| crystal | space group | system | functional | result | experimental value |
|---|---|---|---|---|---|
| As<sub>2</sub>Ni<sub>2</sub>O<sub>8</sub>Sr(0001) | #148 | - | r2SCAN+U | electron affinity (semilocal DFT) 2.08 eV; IE (semilocal DFT) 5.78 eV | - |
| trigonal O<sub>2</sub>SY<sub>2</sub> | - | - | HSE06 | theoretical direct band gap 4.39 eV; theoretical energy gap including spin-orbit interaction 4.10 eV | band gap = 4.7 eV |
| Ca2Eu2In2N | I41/amd | (101) surface | r2SCAN | specific surface energy 0.75 J/m² | - |
| CePtSi<sub>2</sub> | #63 | - | r2SCAN | equilibrium crystal shape (ECS) elongation 1.09; flatness of the equilibrium crystal shape 1.032; weighted surface energy of the Wulff shape 1.35 J/m²; formation energy of a 5-nanometer particle -0.869 eV atom⁻¹; sphericity of the equilibrium crystal shape 0.96 | - |
| durangite (AlAsFNaO<sub>4</sub>) | - | - | r2SCAN+rVV10 | volumetric mass density 3.95 g cm⁻³; energy relative to competing phases -38 meV/atom; E<sub>coh</sub> 5.02 eV atom⁻¹ | density = 3.92 g/cm³ (durangite, monoclinic, calculated from X-ray cell) |
| NaTi2O4 | Pnma | - | r2SCAN | volume per atom 10.4 A^3/atom | volume = 10.51 Å³/atom (diffraction) |
| Li<sub>5</sub>Pd<sub>5</sub>Sr<sub>2</sub> | #47 | O<sub>i</sub> | r2SCAN | O binding energy (one added atom) 5.20 eV; ΔV on adding one O atom 4.2 Å^3; difference in total cell magnetic moment (with minus without one interstitial O atom) 0.00 Bohr magnetons | - |
| TiO(SO4) | Pnma | - | HSE06 with spin-orbit coupling where it matters, over all directions | electron effective mass 1.22 m_0 | - |